Task: estimate the DFT-PBE result for Ca4LaSb4 (space group P6_322).
Answer: formation enthalpy -0.94 eV per atom

Task: estimate the r²SCAN+U result for MnO4V (space group Cc).
Answer: cell volume per atom 10.5 Å³/atom

Measurements on IO2PbSb (alloy, I4/mmm) find a band gap of 2.48 eV (UV/Vis diffuse reflectance).
Q: What does DFT-HSE06 give for IO2PbSb (space group Cmcm)?
A: The calculated lowest direct bandgap is 2.70 eV, the crystallographic density Dx is 7.31 g/cm^3 and the formation energy with respect to competing phases is -2 meV/atom.

Task: estimate the DFT-r2SCAN result for Au5Ca4Cd3 (space group Pm).
Answer: cell volume per atom 23.1 Å³/atom